Relaxed structures from a DFT study of cubic SrTiO3 (Pm-3m) with Ce on 6.25% of the Sr sites (1.0×10²¹ cm⁻³); periodic array of neutral dopants, at the undoped r2SCAN lattice

They can include metastable forms, forms that only their symmetry keeps from distorting, and reference structures, such as a clean host or a free molecule. Many lattices were held, and may come from another functional.

A doped cell (1 Ce, 48 O, 15 Sr and 16 Ti atoms, net moment 0.9 μB), relaxed in r2SCAN on the undoped crystal's lattice:
80
Lattice="0 7.8133 7.8133 7.8133 0 7.8133 7.8133 7.8133 0" pbc="T T T"
Ce 0 0 0
O 1.915 1.915 0
Sr 3.907 3.907 0
O 5.899 5.899 0
O 1.915 0 1.915
O 0 1.915 1.915
O 7.813 5.899 1.915
O 5.899 7.813 1.915
Ti 1.96 1.96 1.96
Ti 5.854 5.854 1.96
Sr 3.907 0 3.907
Sr 0 3.907 3.907
Sr 3.907 3.907 3.907
Sr 7.813 3.907 3.907
O 5.866 5.866 3.903
O 9.761 5.866 3.903
Sr 3.907 7.813 3.907
Sr 7.813 7.813 3.915
O 5.866 9.761 3.903
O 9.761 9.761 3.903
O 5.899 0 5.899
O 7.813 1.915 5.899
Ti 5.854 1.96 5.854
O 5.866 3.903 5.866
O 9.761 3.903 5.866
O 0 5.899 5.899
Ti 1.96 5.854 5.854
O 3.903 5.866 5.866
Ti 5.864 5.864 5.864
O 7.813 5.859 5.859
Ti 9.762 5.864 5.864
O 11.724 5.866 5.866
O 1.915 7.813 5.899
O 5.859 7.813 5.859
O 9.767 7.813 5.859
O 3.903 9.761 5.866
Ti 5.864 9.762 5.864
O 7.813 9.767 5.859
Ti 9.762 9.762 5.864
O 11.724 9.761 5.866
O 5.866 11.724 5.866
O 9.761 11.724 5.866
O 5.899 1.915 7.813
Sr 3.907 3.907 7.813
Sr 7.813 3.915 7.813
O 1.915 5.899 7.813
O 5.859 5.859 7.813
O 9.767 5.859 7.813
Sr 3.915 7.813 7.813
Sr 7.813 7.813 7.813
Sr 11.712 7.813 7.813
O 5.859 9.767 7.813
O 9.767 9.767 7.813
Sr 7.813 11.712 7.813
O 5.866 3.903 9.761
O 9.761 3.903 9.761
O 3.903 5.866 9.761
Ti 5.864 5.864 9.762
O 7.813 5.859 9.767
Ti 9.762 5.864 9.762
O 11.724 5.866 9.761
O 5.859 7.813 9.767
O 9.767 7.813 9.767
O 3.903 9.761 9.761
Ti 5.864 9.762 9.762
O 7.813 9.767 9.767
Ti 9.762 9.762 9.762
O 11.724 9.761 9.761
Ti 13.667 9.773 9.773
O 5.866 11.724 9.761
O 9.761 11.724 9.761
Ti 9.773 13.667 9.773
O 5.866 5.866 11.724
O 9.761 5.866 11.724
Sr 7.813 7.813 11.712
O 5.866 9.761 11.724
O 9.761 9.761 11.724
Sr 11.72 11.72 11.72
Ti 9.773 9.773 13.667
Ti 13.667 13.667 13.667

A doped cell (1 Ce, 48 O, 15 Sr and 16 Ti atoms, net moment 0.9 μB), relaxed in r2SCAN on the undoped crystal's lattice:
80
Lattice="0 7.8133 7.8133 7.8133 0 7.8133 7.8133 7.8133 0" pbc="T T T"
Ti 1.958 1.956 1.964
Ti 5.855 5.847 1.956
O 5.815 3.907 2.098
O 9.691 7.813 2.097
O 1.952 2.101 3.906
Sr 3.908 3.906 3.909
O 1.957 5.711 3.909
O 5.848 6.015 3.901
Sr 7.81 7.813 3.919
Sr 11.711 7.814 3.901
O 5.86 9.611 3.9
O 5.923 3.904 5.715
O 9.816 7.813 5.721
Ti 1.961 5.859 5.848
O 7.814 5.913 5.847
O 3.91 1.999 5.866
Ti 5.852 1.962 5.857
O 3.903 5.803 5.888
Ti 5.865 5.865 5.863
Ti 9.761 5.862 5.866
O 7.814 9.714 5.858
Ti 5.865 9.761 5.863
Ti 9.761 9.765 5.866
O 9.708 3.897 6.016
O 5.809 7.813 5.997
O 9.708 11.729 6.017
O 13.662 7.813 6.075
O 5.883 2.095 7.815
Sr 3.916 3.902 7.812
Sr 7.812 3.916 7.817
O 5.877 5.722 7.814
O 9.755 6 7.814
O 1.882 6.085 7.814
Sr 3.912 7.813 7.814
Sr 7.813 7.813 7.81
Sr 11.706 7.813 7.816
O 1.896 9.542 7.813
O 9.765 9.627 7.814
O 5.864 9.905 7.813
Sr 3.917 11.725 7.811
Sr 7.814 11.71 7.816
O 5.892 13.532 7.814
O 13.785 7.814 9.546
O 9.816 3.9 9.609
O 5.908 7.813 9.628
O 9.812 11.727 9.608
O 7.815 1.977 9.739
O 3.902 5.91 9.742
O 7.812 13.65 9.75
O 7.815 5.81 9.78
Ti 5.864 5.867 9.764
Ti 9.762 5.862 9.76
O 11.725 5.924 9.756
O 3.902 9.713 9.752
O 11.725 9.706 9.765
Ti 5.864 9.76 9.763
O 7.812 9.816 9.769
Ti 9.762 9.764 9.76
Ti 13.668 9.778 9.77
Ti 9.771 13.67 9.778
O 9.718 7.814 9.906
O 13.631 11.72 9.912
Sr 7.815 3.905 11.714
O 5.851 6.016 11.727
Sr 7.814 7.814 11.71
Sr 11.713 7.812 11.72
O 5.861 9.612 11.728
O 9.758 9.916 11.722
Sr 7.816 11.723 11.714
Sr 11.722 11.72 11.724
O 9.775 13.526 11.719
O 9.814 7.814 13.523
O 13.736 11.724 13.528
O 7.813 5.968 13.704
O 7.813 9.659 13.715
Ti 9.775 9.769 13.662
O 11.717 9.825 13.688
O 11.723 13.628 13.685
Ti 13.665 13.665 13.67
Ce 7.81 7.814 15.618

A doped cell at another concentration (CeSr7Ti8O24, net moment 1.7 μB), relaxed in r2SCAN on the undoped crystal's lattice:
{"group": "Pm-3m", "cell": {"a": 7.813}, "sites": [["Ce", "1a", 0, 0, 0], ["O", "12i", 0, 0.245, 0.245], ["O", "12j", 0.2486, 0.2486, 0.5], ["Sr", "1b", 0.5, 0.5, 0.5], ["Sr", "3c", 0, 0.5, 0.5], ["Sr", "3d", 0, 0, 0.5], ["Ti", "8g", 0.2502, 0.2502, 0.2502]]}

A doped cell at another concentration (1 Ce, 24 O, 7 Sr and 8 Ti atoms, net moment 1.9 μB), relaxed in r2SCAN on the undoped crystal's lattice:
40
Lattice="7.8133 0 0 0 7.8133 0 0 0 7.8133" pbc="T T T"
O 1.757 1.747 -0.001
O 6.027 2.065 0.001
Sr 0.011 3.904 0
Sr 3.923 3.902 0
O 5.759 5.721 0
O 5.948 7.81 1.747
O 3.908 1.913 1.808
O 1.979 3.903 1.794
O 0.001 5.873 1.785
Ti 1.954 1.953 1.96
Ti 5.86 1.953 1.955
Ti 1.957 5.856 1.955
Ti 5.856 5.851 1.953
O 0.001 1.961 2.07
O 5.843 3.904 2.095
O 3.908 5.901 2.06
O 1.898 7.811 2.074
Sr 7.809 0.006 3.906
O 5.735 1.784 3.907
O 2.079 2.083 3.906
Sr 3.908 3.914 3.907
Sr 7.807 3.892 3.906
O 1.829 5.72 3.906
O 5.98 6.009 3.906
Sr 3.875 7.809 3.906
O 0.002 1.949 5.744
O 5.855 3.904 5.719
O 1.912 7.812 5.736
O 3.909 5.891 5.752
Ti 1.954 1.95 5.853
Ti 5.86 1.955 5.858
Ti 1.957 5.854 5.857
Ti 5.856 5.852 5.86
O 3.908 1.925 6.006
O 1.968 3.905 6.016
O 0.002 5.886 6.027
O 5.936 7.81 6.068
O 2.028 6.045 7.812
Ce 0.002 7.792 7.813
Sr 3.916 7.808 7.812
